DFT results

Y2SbTe (No. 12) by PET-OMAD-S (machine-learned potential) → cell volume per atom 28.2 Å³/atom
In2CuAgTe4 (No. 121), -1% biaxial strain in the (001) plane by PET-OMat-S (machine-learned potential) → cell volume per atom 32.8 Å³/atom
Ta2BaP2 (No. 139) by SOGGA11 → DOS within ~0.2 eV of EF 0.428 states/eV per atom
Cu2ZnGeTe4 (I-4) by rSCAN (remark: doubtful: it includes the strain energy of another functional's geometry) → ΔEf -0.24 eV/atom
Ba2Cu3S5 (Cmmm), +3% biaxial strain in the (001) plane by DFT-PBEsol → longest S–X distance (X = first-shell neighbor) 2.503 angstrom, lattice strain Δd/d0 of the (001) planes -1.830 %
Al2AsSb (R3m), +1% uniaxial strain along [11-20] by PET-MAD-S 1.6 (machine-learned potential) → strain-induced change in total energy 0.684 meV atom⁻¹, axial stress under uniaxial loading (tensile positive) 0.826 GPa
ordered Sc0.4In0.4Al0.2N (No. 166) by MACE-MPA-0 (machine-learned potential) → Hill-averaged shear modulus GH 111.0 GPa, isotropic Young's modulus in the Voigt–Reuss–Hill (VRH) scheme 280.7 GPa, C11 366.1 GPa, C12 143.1 GPa, C13 92.20 GPa, C33 399.6 GPa
33R-SiC (No. 160), -1.5% biaxial strain in the (0001) plane by DD-RSH-CAM (remark: doubtful: the result may have an error that comes from the set-up or the analysis) → computed Eg 4.13 eV [lab value: unstrained SiC (33R, R3m): band gap 3.0 eV]
Al2ZnGeN4 (No. 6) by QSGW → computed smallest valence-to-conduction band gap at the same k-point 4.142 eV
Sn4Al4Sc3Y (No. 8) by DFT (r2SCAN) → average distance from the Sn site to its 9 nearest neighbors 2.971 angstrom
ordered Ta0.5Nb1.5CN (No. 156) by hybrid DFT (HSE06) → DOS within ~0.2 eV of EF 0.394 states/eV per atom
NbFr2OF5 (No. 107), -1.5% uniaxial strain along [100] by MS1 → computed smallest valence-to-conduction band gap at the same k-point 4.916 eV
ordered Mg0.4Zn0.6O (No. 160) by OFR2 → cell volume per atom 11.8 Å³/atom
AuSeO3 (P-1) by r²SCAN+D3(BJ) → lowest Γ-point phonon frequency excluding acoustic modes (imaginary reported as negative) 44.34 cm-1
SnAuCd (No. 216) by DFT (r2SCAN) → cell volume per atom 23.4 Å³/atom
ScI3 (No. 148), +1.5% biaxial strain in the (0001) plane by rVV10 → lowest Γ-point phonon frequency excluding acoustic modes (imaginary reported as negative) 43.04 cm-1
RhRuZr2 (No. 225) by DFT (LDA) → DOS within ~0.2 eV of EF 0.746 states/eV per atom, average Fermi velocity 4.187 10⁵ m/s, Hill-averaged shear modulus GH 43.23 GPa, isotropic Young's modulus in the Voigt–Reuss–Hill (VRH) scheme 121.0 GPa, C11 237.2 GPa, C12 180.7 GPa
TaCrBa2SO5 (No. 107) by SevenNet-0 (machine-learned potential) (remark: not the ground state) → B0 97 GPa
Al5ScN6 (No. 157) by DFT (r2SCAN) (remark: doubtful) → orientationally averaged effective hole mass (harmonic average) 1.214 m0
ordered In0.2Al0.8Sb (No. 160) by DFT-PBEsol → lowest Γ-point phonon frequency excluding acoustic modes (imaginary reported as negative) 29.66 cm-1
marcasite-type FeSe2 (No. 58), +3% biaxial strain in the (010) plane, other dimensions held by DFT (r2SCAN) → ⟨dNN⟩ 2.382 angstrom, shortest Se–neighbor distance in the first coordination shell 2.382 angstrom, longest Se–X distance (X = first-shell neighbor) 2.583 angstrom
Pt3Au2La (No. 65) by DFT (r2SCAN) → cell volume per atom 19.6 Å³/atom
Pb2Ge3 (No. 166) by DFT-PBEsol → B0 43 GPa
Rh3Ti (No. 166) by MACE-MPA-0 (machine-learned potential) → cell volume per atom 14.4 Å³/atom [lab value: Rh3Ti (Pm-3m): volume 13.96 Å³/atom (diffraction)]